DFT results

Task: estimate the r2SCAN meta-GGA result for monoclinic InAgO (C2/c, no. 15).
Answer: density of states within about 0.4 eV of the Fermi level 0.220 states/eV per atom

Task: estimate the GGA-PBE result for MgSi2 (P-3m1).
Answer: energy of formation 0.08 eV per atom

Task: estimate the PET-OMAD-S+D3(BJ) (machine-learned potential) result for monoclinic WMoS2Se2 (Cm, no. 8) (+1.5% (100) biaxial strain, out-of-plane dimension fixed).
Answer: energy relative to the unstrained cell 6.984 meV/atom and mean in-plane stress, positive in tension 4.115 GPa

Task: estimate the Stillinger-Weber (force field) result for rhombohedral Zn4S2SeTe (R3m, no. 160) (remark: without LO-TO splitting).
Answer: top optical phonon 446 cm⁻¹

Q: What does GGA-PBEsol give for SnSi3C4 (P-43m)?
A: The mean electron mass is 0.52 electron masses.

Task: estimate the GGA-PBE result for rhombohedral Zn3InGaO6 (R3m, no. 160).
Answer: hole mass (harmonic mean over directions) 0.910 m_e

Task: estimate the HSE06@PBE result for a 2D sheet of GeSb2Se4.
Answer: computed band gap 0.50 eV

Task: estimate the PET-OMAD-S (machine-learned potential) result for B2 LaMg ((110) in-plane biaxial strain of -1%).
Answer: energy relative to the unstrained cell 1.414 meV/atom and mean in-plane stress, positive in tension -0.738 GPa

Task: estimate the DFT-LDA result for trigonal ScGe2SbSe5 (P3m1, no. 156).
Answer: volume 22.8 Å³ per atom

Experimentally, unstrained Se (P3121) has a volume of 27.26 Å³/atom (diffraction).
Task: estimate the PBEsol+D3(BJ) result for trigonal Se (selenium) (P3121, no. 152) ((0001) in-plane biaxial strain of -1.5%).
Answer: volume 21.8 Å³ per atom

Q: What does AM05 give for TaAg3 (Pm-3m) (+3% uniaxial strain along [111])?
A: The volume is 17.3 Å³ per atom.

Task: estimate the GGA-PBE result for tetragonal Ge2HfNbO6 (P4/mmm, no. 123).
Answer: volume 13.3 Å³ per atom

Q: What does HSE06 hybrid DFT give for CdHgS2 (Pmn21) (on the lattice of CdHgSe2)?
A: The computed smallest direct gap is 0.878 eV.

Task: estimate the DFT-LDA result for trigonal Mo2SSeTe2 (P3m1, no. 156) ((0001) in-plane biaxial strain of -1.5%).
Answer: computed smallest direct gap 0.592 eV

Task: estimate the MACE-MPA-0 (machine-learned potential) result for trigonal Ni4Bi3Sb (P-3m1, no. 164) (ordering with P-3m1 symmetry, 50% of pairs unlike).
Answer: bulk modulus 92 GPa

Task: estimate the PET-OMat-S (machine-learned potential) result for hexagonal TaSiC2 (P63mc, no. 186).
Answer: energy of formation 0.08 eV per atom

Q: What does HSE06@PBE give for trigonal Li2SbOF5 (P31, no. 144) ((0001) in-plane biaxial strain of +1.6%)?
A: The computed smallest direct gap is 4.513 eV.

Q: What does GGA-PBEsol give for orthorhombic Si3GeSn2 (Imm2, no. 44) (+3% [010] uniaxial strain)?
A: The volume is 25.1 Å³ per atom.

Task: estimate the GGA-PBEsol result for monoclinic CoPd2Pt (P2/m, no. 10).
Answer: computed band gap 0.00 eV

Task: estimate the DFT-LDA result for trigonal ordered In0.5Ga0.5Sb (P3m1, no. 156).
Answer: bulk modulus 50 GPa

Task: estimate the GGA-PBE result for a sheet of Sn2S3Te (on the lattice of W2S3Te) (remark: doubtful: the cells may differ in a second way, such as a distortion that only some of them made, so their differences needn't come from the stated change).
Answer: work function 4.53 eV

Q: What does r2SCAN meta-GGA give for orthorhombic ordered Zr0.25Ti0.75O2 (Immm, no. 71) ((001) in-plane biaxial strain of -1%)?
A: The volume is 10.9 Å³ per atom.

Q: What does EAM (force field) give for orthorhombic W5Mo (Cmmm, no. 65) (-3% [100] uniaxial strain)?
A: The energy relative to the unstrained cell is 18.14 meV/atom and the uniaxial stress, positive in tension is -12.00 GPa.

Q: What does GGA-PBEsol give for beta-MoSi2 (P6222) (+0.8% uniaxial strain along [1-100])?
A: The energy relative to the unstrained cell is 0.967 meV/atom and the uniaxial stress, positive in tension is 3.015 GPa.

Q: What does GGA-PBE give for rhombohedral Hf5C2N3 (R-3m, no. 166) ((0001) in-plane biaxial strain of -1.2%)?
A: The computed band gap is 0.00 eV.

Experimentally, MoB2 (P6/mmm) has a volume of 8.36 Å³/atom (diffraction).
Task: estimate the GGA-PBEsol result for AlB2-type molybdenum diboride.
Answer: volume 8.6 Å³ per atom

Q: What does rVV10 give for orthorhombic ordered W0.25Mo0.75Te2 (Pmm2, no. 25) (+2% (010) biaxial strain, out-of-plane dimension fixed)?
A: The mean distance to the nearest neighbour is 2.781 Å, the shortest distance from Mo to its first shell of neighbours is 2.781 Å and the longest distance from Mo to its first shell of neighbours is 2.785 Å.

Q: What does MACE-MPA-0 (machine-learned potential) give for tetragonal Au4VO4 (I-42m, no. 121) (+2% [001] uniaxial strain)?
A: The energy relative to the unstrained cell is 1.183 meV/atom and the uniaxial stress, positive in tension is 1.185 GPa.

Task: estimate the CHGNet 0.3.0 (machine-learned potential) result for cubic FeAl (iron monoaluminide) (Pm-3m, no. 221) (+2.4% (001) biaxial strain, out-of-plane dimension fixed).
Answer: lowest optical phonon at the zone centre (negative if imaginary) 237.6 cm⁻¹

Q: What does GGA-PBE give for CdScInO4 (R3m)?
A: The mean electron mass is 0.24 electron masses.

Q: What does SevenNet-0 (machine-learned potential) give for rhombohedral PtTe (R-3m, no. 166) (remark: doubtful: it includes the strain energy of another functional's geometry)?
A: The energy of formation is -0.38 eV per atom.

Task: estimate the SevenNet-0 (machine-learned potential) result for ZrMo3Fe3Si6 (Cmm2) (at 5 GPa) (remark: not the ground state).
Answer: volume 13.7 Å³ per atom